Formula  Space group  Case  Method  Volume [A^3/atom]  experiment
Sn5SSe2Te2  R3m  -  GGA-PBEsol  27.5  -
Ga4Al2PSb5  P3m1  -  DFT-LDA  26.5  -
K2SeS  P63mc  -  PET-OMAD-S (machine-learned potential)  30.9  -
SnMg2Cs2Te4  C2/m  -  GGA-PBEsol  36.8  -
ZnMg3Si2  Pn-3m  -  DFT-LDA  19.5  -
Ca4Rb3CsAs2Sb2  I4mm  -  r²SCAN+SOC  38.7  -
3R beta-CuCNS  -  -  PET-OMAD-S (machine-learned potential)  16.6  CuCNS (Pbca): volume = 16.53 Å³/atom (diffraction)
MoRbTeO6  P312  uniaxial strain ∥ [0001]: +0.5%  PET-OMat-S (machine-learned potential)  17.7  -